Calculated properties

Sc8P2As2BiSb3 [C2/m] was studied in HSE06, where its calculated band gap equals 0.00 eV.
A tellurium-for-magnesium substitution (Te_Mg) in MgCN2 [R-3m] (1 in 8) was studied in PBEsol, where its substitution energy equals 6.62 eV.
A gold-for-copper substitution (Au_Cu) in UCu2As2 [P-3m1] (1 in 12) was studied in r2SCAN, where its density of states within about 0.4 eV of the Fermi level equals 0.582 states/eV per atom, its spin polarisation near the Fermi level equals 57.80 %, its net spin moment of the cell equals 12.42 μB and its largest spin moment on one atom equals 2.080 μB.
Within WC, ScBiSe3 [P21/m] is found to have a calculated band gap of 0.97 eV.
Within HISS, a ruthenium-for-silver substitution (Ru_Ag) in delafossite AgAlO2 [R-3m] (1 in 7) (remark: doubtful: the cell isn't fully relaxed) is found to have a calculated widest gap near the Fermi level of 1.490 eV, a calculated gap between filled and empty levels of 1.490 eV, a net spin moment of the cell of 3 μB and a largest spin moment on one atom of 1.817 μB. Experimentally, undoped AgAlO2 (3-layer polytype, R-3m) has a band gap of 3.2 eV (powder, diffuse reflectance).
Within PBEsol, O substituting for N in HfZr2N [R-3m] (1 in 7) is found to have a density of states within about 0.4 eV of the Fermi level of 0.955 states/eV per atom.
Within HSE06, Ca2Pd2Ag (100) [Immm] (4.5 Å film) is found to have a work function of 3.28 eV.
Within TASK, a neutral magnesium monovacancy (V_Mg) (6-fold site) in Mg2CuTeO6 [P1] (30-atom cell) (remark: doubtful) is found to have a net spin moment of the cell of 3 μB.
A neutral silver monovacancy (V_Ag) (next to 10 Ag and 2 Cr) in CrAg8 [I4/mmm] (27-atom cell) was studied in PBEsol, where its density of states within about 0.4 eV of the Fermi level equals 0.328 states/eV per atom, its net spin moment of the cell equals 13.57 μB and its largest spin moment on one atom equals 3.914 μB.
A neutral B vacancy in MgB2C2 [Pnnm] (60-atom cell, from the pure elements) was studied in SevenNet-l3i5 (machine-learned potential), where its formation energy equals 4.05 eV.
Within optB88-vdW+U, Li2CuAgO4 [Pmm2] (remark: doubtful: it includes the strain energy of another functional's geometry) is found to have an energy of mixing from Cu3AgO4 and Li3AgO4 in the Pmmm structure of -39.79 meV/atom.
Within r2SCAN, the (110) surface of Hf2RuRh [P4/mmm] (9.1 Å film) is found to have a work function of 4.27 eV.
Within LDA, Sr5SnSe6 (010) [C2/m] (19.6 Å film) is found to have an electron affinity of 1.45 eV.
Within BLYP, GaPbIO6 (11-20) [P312] (7.8 Å film) is found to have an electron affinity of 4.59 eV.
A (110) film of Ta2NbRu2Cu (about 8 Å thick, with Ir for the outermost Ru) was studied in HSE06, where its work function equals 4.28 eV.
A thin (100)-oriented layer of Zr2ZnAl (about 11 Å thick ({110} on the underlying tetragonal axes), with Ga for the outermost Al) was studied in PBEsol, where its work function equals 3.81 eV.
BaMnRhP2 [I-4m2] was studied in MACE-MPA-0 (machine-learned potential), where its elastic constant C44 equals 33.48 GPa, its Poisson's ratio (Hill average) equals 0.255, its longitudinal speed of sound in a polycrystal equals 4.336 km/s, its transverse speed of sound in a polycrystal equals 2.487 km/s and its elastic Debye temperature equals 303.4 K.
Within vdW-DF3-opt1, a thin (100)-oriented layer of Pb4CdTe5 (about 8 Å thick ({322} on the underlying cubic axes), with S for the outermost Te) is found to have an electron affinity of 4.25 eV.
Within PBEsol, a neutral nickel monovacancy (V_Ni) in Ta2Pd9Ni [P4/mmm] (48-atom cell) is found to have a density of states within about 0.4 eV of the Fermi level of 0.592 states/eV per atom, a spin polarisation near the Fermi level of -21.56 % and a largest spin moment on one atom of 0.817 μB.
Within r2SCAN, ordered Ga2Si0.5Ge0.5Se [I-4] is found to have a volume of 23.4 Å³/atom.
Within PBEsol, a neutral hafnium-on-germanium antisite defect (Hf_Ge) in HfGe2SiO8 [C2/m] (24-atom cell, from the pure elements) is found to have a formation energy of -4.55 eV.
Within r2SCAN, ordered In1.5Ga0.5NAs (010) [Cm] (3.8 Å film) is found to have an electron affinity of 3.59 eV.
Mn2RuSn (110) [F-43m] (4.3 Å film) was studied in PET-OMat-S (machine-learned potential), where its surface energy equals 1.35 J/m2.
Within LDA, a thin (100)-oriented layer of KNa2VSe4 (about 11 Å thick (on the ordered crystal's own axes), with Te for the outermost Se) is found to have an ionization potential of 5.46 eV.